{"compound": "Ca2 I1 N1", "space_group": "P6₃/mmc", "system": "at 0.5 GPa", "method": "rev-vdW-DF2", "cell volume per atom [A^3/atom]": 23}
{"compound": "ordered ScAl₀.₅Ga₀.₅", "space_group": "Fm3̄m", "method": "GGA-PBEsol", "cell volume per atom [A^3/atom]": 18}
{"compound": "BaEu₄Na intermetallic", "space_group": "P4/mmm", "method": "GGA-PBEsol", "cell volume per atom [A^3/atom]": 41}
{"compound": "tin silicide (SnSi₅)", "space_group": "Cmc2₁", "method": "LDA", "cell volume per atom [A^3/atom]": 23}
{"compound": "Hf2AlN", "space_group": "C2/m", "method": "r2SCAN+SOC", "cell volume per atom [A^3/atom]": 16}
{"compound": "barium gallium selenide (BaGa₂Se₄)", "space_group": "Cccm", "method": "GGA-PBEsol", "cell volume per atom [A^3/atom]": 28}
{"compound": "ScLiO2", "space_group": "R-3m", "method": "OFR2", "cell volume per atom [A^3/atom]": 12}
{"compound": "Al1 Na1 P2 Se6", "space_group": "C2", "method": "rVV10", "cell volume per atom [A^3/atom]": 25}
{"compound": "ordered Ge₀.₁Si₀.₉", "space_group": "R3m", "method": "GGA-PBEsol", "cell volume per atom [A^3/atom]": 20}
{"compound": "La₃RuZn₂ intermetallic", "space_group": "P4/mmm", "system": "-1.6% biaxial strain in the (001) plane", "method": "OFR2", "cell volume per atom [A^3/atom]": 24}
{"compound": "barium calcium zinc telluride (BaCaZnTe₃)", "space_group": "Cmcm", "method": "GGA-PBEsol", "cell volume per atom [A^3/atom]": 32}
{"compound": "β-GaSe", "space_group": "P63/mmc", "experiment": "volume 24.24 Å³/atom (diffraction)", "method": "r2SCAN+D3(BJ)", "cell volume per atom [A^3/atom]": 25}
{"compound": "calcium zirconate (CaZrO₃)", "space_group": "R3c", "experiment": "CaZrO3 (Pm-3m): volume 12.99 Å³/atom (diffraction)", "method": "MS-B86bl", "cell volume per atom [A^3/atom]": 14}
{"compound": "Zr₆Cr₃Ir₂Pd intermetallic", "space_group": "Cmmm", "method": "SevenNet-0 (machine-learned potential)", "cell volume per atom [A^3/atom]": 18}
{"compound": "TiNbGe4", "space_group": "F222", "method": "GGA-PBEsol", "cell volume per atom [A^3/atom]": 16}
{"compound": "ordered Mg₀.₇₅Zn₀.₂₅O", "space_group": "P3m1", "method": "rigid-ion Morse (force field)", "cell volume per atom [A^3/atom]": 12}
{"compound": "ScRhNiIn intermetallic", "space_group": "F4̄3m", "method": "r²SCAN", "cell volume per atom [A^3/atom]": 16}
{"compound": "cubic rubidium magnesium chloride", "system": "+0.5% biaxial strain in the (110) plane", "experiment": "unstrained RbMgCl3 (P63/mmc): volume 25.54 Å³/atom (diffraction)", "method": "WC", "cell volume per atom [A^3/atom]": 25}
{"compound": "PdAuAgCu intermetallic", "space_group": "P4mm", "method": "HSE", "cell volume per atom [A^3/atom]": 16}
{"compound": "BaSrCaFeO5", "space_group": "Imm2", "method": "HSE", "cell volume per atom [A^3/atom]": 14}
{"compound": "C1 Ge3 Pb2 Ta2", "space_group": "Pmm2", "method": "r²SCAN", "cell volume per atom [A^3/atom]": 25}
{"compound": "LaCo2Si2", "space_group": "Fmmm", "experiment": "LaCo2Si2 (I4/mmm): volume 16.27 Å³/atom (diffraction)", "method": "r²SCAN", "cell volume per atom [A^3/atom]": 16}
{"compound": "TiNb intermetallic", "space_group": "Fd3̄m", "method": "r²SCAN", "cell volume per atom [A^3/atom]": 18}
{"compound": "Zr2InN", "space_group": "P63/mmc", "system": "+1.5% uniaxial strain along [0001]", "method": "HSE", "cell volume per atom [A^3/atom]": 17}
{"compound": "B2 PdCu", "space_group": "Pm3̄m", "system": "at 4 GPa", "experiment": "PdCu (Pm-3m) at ambient pressure: volume 13.34 Å³/atom (diffraction)", "method": "PET-OMAD-S (machine-learned potential)", "cell volume per atom [A^3/atom]": 13}
{"compound": "nickel copper telluride (NiCuTe)", "space_group": "F4̄3m", "method": "r2SCAN+rVV10", "cell volume per atom [A^3/atom]": 16}
{"compound": "AuSn intermetallic", "space_group": "P2₁/m", "experiment": "AuSn (P63/mmc): volume 22.35 Å³/atom (diffraction)", "method": "GGA-PBEsol", "cell volume per atom [A^3/atom]": 21}
{"compound": "hafnium iridium silicide (HfIr₂Si₂)", "space_group": "I4/mmm", "method": "optB88-vdW", "cell volume per atom [A^3/atom]": 16}
{"compound": "TaPt₂ intermetallic", "space_group": "I4/mmm", "experiment": "TaPt2 (Cmcm): volume 15.90 Å³/atom (diffraction)", "method": "r2SCAN+SOC", "cell volume per atom [A^3/atom]": 16}
{"compound": "wurtzite indium arsenide", "experiment": "InAs (F-43m): volume 27.79 Å³/atom (diffraction)", "method": "GFN1-xTB (tight binding)", "cell volume per atom [A^3/atom]": 28}
{"compound": "In1 O3 Sb1", "space_group": "R3c", "method": "r²SCAN", "remark": "doubtful", "cell volume per atom [A^3/atom]": 16}
{"compound": "VAu intermetallic", "space_group": "Cmmm", "method": "LDA", "cell volume per atom [A^3/atom]": 15}